DFT results

molybdenum diarsenide (#12), -0.8% biaxial strain in the (001) plane; r²SCAN; lowest optical phonon frequency at Γ (imaginary shown as negative): 142.8 1/cm
magnesium gallium niobium oxide Mg₄GaNbO₈ (#216); PBEsol; calculated lowest direct band-gap energy E_dir: 3.558 eV
Ge₂In₂Te₅ (#164); r2SCAN+rVV10; mean atomic volume: 29 Å³/atom
chalcopyrite CdSiAs2 (I-42d); PET-OMAD-S (machine-learned potential); formation energy per atom: -0.1 eV per atom [experiment: formation enthalpy = -74.5 kJ/mol]
Ge₇Sn₃ (#44); r²SCAN; theoretical density: 5.441 g/cc; mean NN distance: 2.554 angstrom; a: 4.205 angstrom; length of lattice vector b: 4.208 angstrom; unit-cell parameter c: 29.82 angstrom; average distance from the Sn site to its 4 nearest neighbors: 2.627 angstrom
Rb₄I₃BrF₄ (#38), +1.5% uniaxial strain along [001], other dimensions held; PBEsol (remark: without LO-TO splitting); highest-frequency Γ mode without LO–TO splitting: 263 1/cm
silver zinc aluminum silicide Ag₂Zn₄AlSi (#187); WC; mean density of states in a window of roughly ±0.2 eV centred on EF: 0.305 states/eV per atom
BaSrWMoO₈ (#82); HSE06; mean atomic volume: 16 Å³/atom
In₄GeSb₂S (#121); r2SCAN+rVV10+SOC; mean atomic volume: 31 Å³/atom
CdZn6O7 (R3m); PET-OMAD-S (machine-learned potential) (remark: without LO-TO splitting); highest-frequency Γ mode without LO–TO splitting: 580 1/cm
thorium thallium indium fluoride ThTlInF₆ (#174), +1.5% biaxial strain in the (0001) plane; DD-PBE0; calculated lowest direct band-gap energy E_dir: 4.403 eV
HgMg₂S₂Se (#160); HSE06; calculated lowest direct band-gap energy E_dir: 1.597 eV
zinc aluminum selenide (#111), -0.75% uniaxial strain along [110]; r2SCAN+rVV10; mean atomic volume: 23 Å³/atom [experiment: unstrained ZnAl2Se4 (I-4): volume = 23.58 Å³/atom (diffraction)]
intermetallic Rh₂Co₃Ni (#12), +2% uniaxial strain along [001], other dimensions held; TM; net spin moment: 1.3 μB/atom
HgMgZnS₂Se (#6); HSE06; average distance between Zn and its 4 nearest neighbours: 2.416 angstrom; average distance between Mg and its 4 nearest neighbours: 2.492 angstrom
Sr2MgAs2 (Cmc21); PBEsol+D3(BJ) (remark: doubtful: it includes the strain energy of another functional's geometry); formation energy per atom: -1.1 eV per atom
tin silicide Sn₃Si₅ (#160); PBEsol; θD^el: 288.7 K
intermetallic SrHg₃Ga (#107), -1.5% uniaxial strain along [100]; HSEsol; mean density of states in a window of roughly ±0.2 eV centred on EF: 0.353 states/eV per atom; total energy per atom referenced to zero strain: 1.141 meV/atom; σ_uniaxial (tensile > 0): -0.916 GPa
intermetallic Fe₅Ga (#12); PET-OMat-S (machine-learned potential); formation energy per atom: -0.1 eV per atom
intermetallic PtAu (#51); LDA; mean atomic volume: 16 Å³/atom
AcLaTl2Se2S2 (P2/m), +0.75% shear strain between [010] and [100]; HSE12; calculated lowest direct band-gap energy E_dir: 2.932 eV
Zn₂SSe (#122), -0.5% biaxial strain in the (110) plane; r2SCAN-L; calculated electronic band gap: 2.0 eV
Cu₂STe (#115), +2.4% biaxial strain in the (100) plane; r²SCAN; mean atomic volume: 21 Å³/atom
Cu₅S₂SeTe₂ (#160); HSE06; calculated electronic band gap: 0.0 eV